Simulation summary

* RbBr<sub>5</sub> in I4/mmm, No. 139: r2SCAN+rVV10 V/N 39.2 Å^3/atom
* ordered HoOBr<sub>0.2</sub>Cl<sub>0.8</sub> in P4/ncc, No. 130: r2SCAN+rVV10 compression modulus 39 GPa
* HfCo2PH in Cmcm: r2SCAN meta-GGA volumetric mass density 10.27 g/cm³, cohesion energy 4.95 eV atom⁻¹, total DOS at the Fermi energy 0.35 per eV per atom
* Tl2CdHfSe4 in I-42m: HSE06 hybrid DFT calculated minimum direct band gap 1.91 eV
* Cu<sub>2</sub>ZnO<sub>4</sub> in Fd-3m, No. 227: r2SCAN+rVV10 E<sub>f</sub> -0.98 eV atom⁻¹
* Hf<sub>3</sub>GeO<sub>8</sub> in Pca2<sub>1</sub>, No. 29, compare: mixture: LDA against the same mixture energy above the competing phase assemblage in the local-density approximation 36 meV atom⁻¹
* ScOBr in Pmmn, No. 59: an optimally tuned hybrid with spin-orbit coupling calculated E<sub>g</sub> 6.60 eV
* YMoSbO<sub>6</sub> in P-42<sub>1</sub>m, No. 113: r2SCAN+rVV10 volumetric mass density 5.24 g/cm³, cohesion energy 5.86 eV atom⁻¹
* W<sub>4</sub>Si<sub>8</sub>N<sub>16</sub>Se<sub>3</sub> in P1, No. 1: r2SCAN+rVV10 elastic shear modulus 42.4 GPa, modulus of elasticity in tension 107 GPa
* Cs2RbCdI5 in I4/mcm: r2SCAN+rVV10 volumetric mass density 4.41 g/cm³, decomposition energy (negative if stable) 19 meV atom⁻¹, cohesion energy 2.64 eV atom⁻¹
* RbCuO2 in Cmcm: HSE06 hybrid DFT calculated minimum direct band gap 3.43 eV
* Rb4Li2La3H11 in I4mm: DFT (PBE) magnetic moment per atom 0.00 Bohr magnetons per atom
* NbO(PO4) in P4/nmm: r2SCAN+rVV10 volumetric mass density 4.04 g/cm³, cohesion energy 6.24 eV atom⁻¹
* Rb2Fe(SO4)F2 in P21: r2SCAN+U V/N 17.5 Å^3/atom
* Li<sub>7</sub>Ni<sub>2</sub>N<sub>3</sub> in P6/mmm, No. 191: r2SCAN meta-GGA E<sub>f</sub> -0.42 eV atom⁻¹
* LuHO in P4/nmm, No. 129: HSE06 hybrid DFT calculated minimum direct band gap 3.25 eV
* Mn3V2O8 in C2/m: r2SCAN+U maximum local magnetic moment 4.13 Bohr magnetons, J<sub>s</sub> 1.24 T, energy change from FM to the most stable non-FM ordering 8 meV per magnetic atom [measured: Mn3V2O8 (Cmce): ordered moment = 4 μB (for Mn, 3.04 K, neutron powder diffraction)]
* Be2ScF7 in C2/m: r2SCAN meta-GGA V/N 16.8 Å^3/atom
* Cs2RuBr6 in Fm-3m: r2SCAN+rVV10 maximum local magnetic moment 1.43 Bohr magnetons, J<sub>s</sub> 0.00 T
* ordered Sn<sub>0.6</sub>Ge<sub>0.4</sub>O<sub>2</sub> in P2<sub>1</sub>/c, No. 14, compare: mixture: RPBE against the same mixture ΔE<sub>RPBE</sub> vs. competing-phase mixture 56 meV atom⁻¹
* CsCu<sub>3</sub>TiS<sub>4</sub> in P-43m, No. 215: r2SCAN+rVV10 E<sub>f</sub> -0.76 eV atom⁻¹
* Mn<sub>5</sub>Fe<sub>6</sub>Cu<sub>3</sub> in P4mm, No. 99: r2SCAN meta-GGA (remark: the magnetic order is undecided) maximum local magnetic moment 3.58 Bohr magnetons, J<sub>s</sub> 0.99 T, absolute value of the spin polarization at E<sub>F</sub> 14 %, energy change from FM to the most stable non-FM ordering -47 meV per magnetic atom
* Y<sub>3</sub>Pt<sub>5</sub>Al<sub>4</sub>Si<sub>2</sub> in Immm, No. 71: r2SCAN meta-GGA volumetric mass density 9.62 g/cm³, decomposition energy (negative if stable) 88 meV atom⁻¹, cohesion energy 5.73 eV atom⁻¹, total DOS at the Fermi energy 0.24 per eV per atom
* LiMnWCl<sub>6</sub> in P312, No. 149: r2SCAN+U E<sub>f</sub> -1.49 eV atom⁻¹